Computed values

Q: What does DFT-r2SCAN give for the calcium chromium nitride Ca2CrN3 in P-1?
A: The E_f is -1.16 eV/atom.

When KHgF3 (Cmmm) is measured, the volume is 17.15 Å³/atom (diffraction).
Task: estimate the DFT-r2SCAN result for the potassium mercury fluoride KHgF3 in R-3c.
Answer: volume 17.4 Å3/atom

Q: What does DFT-HSE06 give for SrCaLaI7 in C2/m?
A: The calculated direct gap E_g^dir is 3.38 eV.

Task: estimate the r2SCAN+U result for V2OF3 in Amm2.
Answer: E_f -2.90 eV/atom